Simulation summary

AlCNb2 MAX phase, uniaxial [11-20] strain of +1.2%
functional: DFT-PBEsol
density of states N(E) averaged over approximately E_F ± 0.2 eV: 0.396 states/eV per atom
strain-induced change in total energy: 1.622 meV per atom
uniaxial tensile stress (negative in compression): 3.098 GPa

Hf4Se [Pm-3m, #221]
functional: DFT-r2SCAN
density of states N(E) averaged over approximately E_F ± 0.2 eV: 0.592 states/eV per atom
Hill-averaged shear modulus G_H: 61.37 GPa
aggregate Young's modulus Y (VRH): 157.9 GPa
elastic tensor component C11: 278.6 GPa
elastic tensor component C12: 45.64 GPa
elastic tensor component C44: 38.77 GPa

kotulskite (palladium monotelluride) [P6_3/mmc, #194]
functional: vdW-DF2
density of states N(E) averaged over approximately E_F ± 0.2 eV: 0.518 states/eV per atom
average electron speed at the Fermi level: 5.678 10⁵ m/s

ZrIr6Al [P4/mmm], -2% uniaxial strain along [001]
functional: vdW-DF-cx
density of states N(E) averaged over approximately E_F ± 0.2 eV: 0.816 states/eV per atom

BaIn6Sn2 [P4/mmm, #123]
functional: AM05
remark: doubtful
density of states N(E) averaged over approximately E_F ± 0.2 eV: 0.660 states/eV per atom

Ni6PdPt [P-6m2, #187], magnetic ordering: ferromagnetic
functional: BLYP
density of states N(E) averaged over approximately E_F ± 0.2 eV: 1.821 states/eV per atom
DOS spin polarization near E_F: -82.16 %
maximum atom-resolved spin moment: 0.695 μB

ZrSi (zirconium monosilicide) [Cmmm, #65]
functional: optB88-vdW
density of states N(E) averaged over approximately E_F ± 0.2 eV: 0.453 states/eV per atom
average electron speed at the Fermi level: 4.414 10⁵ m/s

V3GeC [Cmcm]
functional: DFT-r2SCAN
density of states N(E) averaged over approximately E_F ± 0.2 eV: 0.588 states/eV per atom

Mo5Nb [Cmmm, #65]
functional: DFT-HSE06
density of states N(E) averaged over approximately E_F ± 0.2 eV: 0.429 states/eV per atom
Hill-averaged shear modulus G_H: 132.0 GPa
aggregate Young's modulus Y (VRH): 340.6 GPa
Voigt-Reuss-Hill Poisson ratio ν_VRH: 0.290
longitudinal wave velocity of the polycrystalline aggregate: 6.662 km/s
S-wave velocity of the polycrystalline material: 3.623 km/s

AgAl6NiPt2 [P3m1, #156]
functional: DFT-PBEsol
density of states N(E) averaged over approximately E_F ± 0.2 eV: 0.198 states/eV per atom

Ag4Ba2GaIn3 [P-4m2, #115], uniaxial [110] strain of +1%
functional: MN15-L
density of states N(E) averaged over approximately E_F ± 0.2 eV: 0.701 states/eV per atom

AuCdSc [P4/mmm, #123]
functional: WC
density of states N(E) averaged over approximately E_F ± 0.2 eV: 0.518 states/eV per atom

Co3NiSi4Zr2 [C222, #21]
functional: DFT-r2SCAN
density of states N(E) averaged over approximately E_F ± 0.2 eV: 0.429 states/eV per atom
DOS spin polarization near E_F: 3.02 %
maximum atom-resolved spin moment: 0.433 μB

Ce2GePd [P2_1/m, #11]
functional: BEEF-vdW
density of states N(E) averaged over approximately E_F ± 0.2 eV: 2.527 states/eV per atom
DOS spin polarization near E_F: 68.90 %
maximum atom-resolved spin moment: 0.880 μB

Ru2Sn2Sr [I4/mmm, #139]
functional: DFT-PBEsol
density of states N(E) averaged over approximately E_F ± 0.2 eV: 0.493 states/eV per atom
Hill-averaged shear modulus G_H: 31.60 GPa
aggregate Young's modulus Y (VRH): 84.64 GPa
elastic tensor component C11: 134.8 GPa
elastic tensor component C12: 57.33 GPa
elastic tensor component C13: 70.76 GPa

AsMnRh [P-62m, #189], parallel spins
functional: DFT-PBEsol
density of states N(E) averaged over approximately E_F ± 0.2 eV: 0.483 states/eV per atom
DOS spin polarization near E_F: -68.78 %
maximum atom-resolved spin moment: 3.264 μB
experiment: AsMnRh (P-62m): ordered moment = 3.55 μB (for Mn, roughly, at 6 K, by neutron diffraction)

AlB2-type plutonium diboride, uniaxial [0001] strain of +1%
functional: DFT-HSE06
remark: not the ground state
density of states N(E) averaged over approximately E_F ± 0.2 eV: 0.463 states/eV per atom
DOS spin polarization near E_F: 22.31 %
maximum atom-resolved spin moment: 4.348 μB

Al5Co2Mn [I4/mmm, #139]
functional: DFT (LDA)
density of states N(E) averaged over approximately E_F ± 0.2 eV: 0.436 states/eV per atom
DOS spin polarization near E_F: 35.61 %
maximum atom-resolved spin moment: 1.921 μB

AlTa4W5 [P4/mmm, #123], -2.4% biaxial strain parallel to (100)
functional: DFT-PBEsol
density of states N(E) averaged over approximately E_F ± 0.2 eV: 0.669 states/eV per atom
strain-induced change in total energy: 23.75 meV per atom
average in-plane stress (tensile positive): -10.31 GPa

Ta5Nb [P-3m1]
functional: DFT-PBEsol
remark: doubtful
density of states N(E) averaged over approximately E_F ± 0.2 eV: 1.270 states/eV per atom

Al3Co2W3 [P-62m, #189]
functional: DFT (LDA)
density of states N(E) averaged over approximately E_F ± 0.2 eV: 0.633 states/eV per atom

Cr2Ir3Ni3 [Fmmm, #69]
functional: DFT-PBEsol
density of states N(E) averaged over approximately E_F ± 0.2 eV: 1.069 states/eV per atom
DOS spin polarization near E_F: 42.95 %
Hill-averaged shear modulus G_H: 158.2 GPa
aggregate Young's modulus Y (VRH): 400.1 GPa
maximum atom-resolved spin moment: 1.668 μB
Voigt-Reuss-Hill Poisson ratio ν_VRH: 0.265

Cu6TaTi2 [P6/mmm, #191], at 4.5 GPa
functional: LDA (VWN)
density of states N(E) averaged over approximately E_F ± 0.2 eV: 0.494 states/eV per atom

Au2Sr [P6/mmm, #191]
functional: vdW-DF
density of states N(E) averaged over approximately E_F ± 0.2 eV: 0.294 states/eV per atom
average electron speed at the Fermi level: 8.680 10⁵ m/s
Hill-averaged shear modulus G_H: 15.06 GPa
aggregate Young's modulus Y (VRH): 41.09 GPa
elastic tensor component C11: 89.57 GPa
elastic tensor component C12: 69.02 GPa